DFT results

[MACE-MPA-0 (machine-learned potential)] monoclinic C₃H₉Br₂IO (C2/c): atomic volume = 16.5 A^3/atom
[HSE06] Pb4MgS2Se3 (R-3m): lattice parameter along the a axis = 4.201 Å, c lattice constant = 51.90 Å, ρ = 7.248 g/cc, mean distance to the closest neighbouring atom = 2.937 Å
[PBEsol] scheelite-type LuVO4 (I41/a): atomic volume = 11.2 A^3/atom [measured: LuVO4 (I41/amd): volume = 12.80 Å³/atom (298 K, diffraction)]
[r²SCAN] orthorhombic Y₂MoO₆ (Ccce): computed bandgap = 2.62 eV
[PBEsol] double perovskite Sr₂AlNbO₆, +3% biaxial strain parallel to (001): total energy per atom referenced to zero strain = 20.64 meV/atom, average in-plane stress (σ_xx + σ_yy)/2 (tensile > 0) = 8.960 GPa
[MACE-MPA-0 (machine-learned potential)] tetragonal Hf₂ZrNi₄P₄ (I4̄2m): lowest ω_opt(Γ) (< 0 if imaginary) = 44.81 cm-1
[MACE-MPA-0 (machine-learned potential)] tetragonal Ti₄FeAu₃ (P4/mmm): bulk modulus B_0 = 134 GPa
[rev-vdW-DF2] monoclinic AgSeO₃ (C2/m): atomic volume = 16.0 A^3/atom
[HSE06] V6AlSn (P3): DOS within ~0.4 eV of E_F = 0.816 states/eV per atom
[r²SCAN] L21 NbCo₂Sn: lattice parameter along the a axis = 6.161 Å, ρ = 9.357 g/cc, mean distance to the closest neighbouring atom = 2.668 Å [measured: a = 6.152 Å (cubic Heusler), density = 9.43 g/cm³ (AlCu2Mn type, X-ray density)]
[PET-OMAD-S (machine-learned potential)] tetragonal Rh₃Pt₅ (I4̄m2): elastic stiffness coefficient c44 = 121.1 GPa, ν (Hill average) = 0.326, isotropic aggregate V_P = 4.699 km s⁻¹, v_t (polycrystal) = 2.389 km s⁻¹, θ_D from elastic constants = 327.6 K
[r²SCAN] L12 PtNi3 (Pm-3m), +3.6% shear strain between [110] and [001]: net spin moment = 0.70 μ_B/atom [measured: unstrained PtNi3 (Cu3Au type, Pm-3m): saturation moment per atom = 0.415 μB (0 K, ordered state)]
[SevenNet-l3i5 (machine-learned potential)] trigonal Rh₅Mn (P3̄m1): polycrystalline shear modulus in the Voigt-Reuss-Hill approximation = 85.91 GPa, E_VRH = 222.7 GPa, elastic stiffness coefficient c11 = 307.2 GPa, elastic stiffness coefficient c12 = 109.7 GPa, elastic stiffness coefficient c13 = 108.1 GPa, elastic stiffness coefficient c33 = 378.0 GPa
[r²SCAN] trigonal Hf₃Zr₂VN₆ (P3m1), (0001)-plane biaxial strain: +2%, cell clamped out of plane: mean distance to the closest neighbouring atom = 2.264 Å, minimum first-shell distance around Hf = 2.272 Å, distance from hafnium to the furthest atom in its first coordination sphere = 2.288 Å
[evGW0@PBEsol] B-type Y₂O₃, +1.5% biaxial strain parallel to (010): computed bandgap = 5.86 eV [measured: unstrained Y2O3 (cubic, Ia-3): band gap = 5.6 eV]
[MACE-MPA-0 (machine-learned potential)] trigonal AlSiSb (P3̄m1): bulk modulus B_0 = 57 GPa
[MACE-MPA-0 (machine-learned potential)] C15b MgCu₄Sn, -2.25% [001] uniaxial strain: atomic volume = 14.8 A^3/atom
[PET-OMat-S (machine-learned potential)] ScRh4Al3 (Pmmm): ΔE_f = -1.06 eV atom⁻¹
[PBEsol] tetragonal Sr₂PdCoSi₂ (P4̄m2): elastic stiffness coefficient c13 = 18.84 GPa, elastic stiffness coefficient c33 = 28.17 GPa, elastic stiffness coefficient c44 = 25.20 GPa, largest on-site spin moment = 0.415 Bohr magnetons, ν (Hill average) = 0.175, isotropic aggregate V_P = 3.419 km s⁻¹
[PBEsol] orthorhombic TiNiAl₄ (F222) (remark: without LO-TO splitting): highest phonon wavenumber at q = 0 (without LO–TO splitting) = 417 cm-1
[r²SCAN+D3(BJ)] orthorhombic GaAlO₃ (Cmc2₁): atomic volume = 9.8 A^3/atom
[PBEsol] tetragonal La₂IrIn₈ (P4/mmm), -1% [110] uniaxial strain: atomic volume = 24.4 A^3/atom [measured: unstrained La2IrIn8 (P4/mmm): volume = 24.79 Å³/atom (293 K, diffraction)]
[r²SCAN] tetragonal CaCuAs (I4₁md): DOS within ~0.2 eV of E_F = 0.234 states/eV per atom, E − E(P63/mmc) = 66.93 meV/atom
[LAK] monoclinic Hf₃Nb₂N₅ (C2/m): DOS within ~0.2 eV of E_F = 0.280 states/eV per atom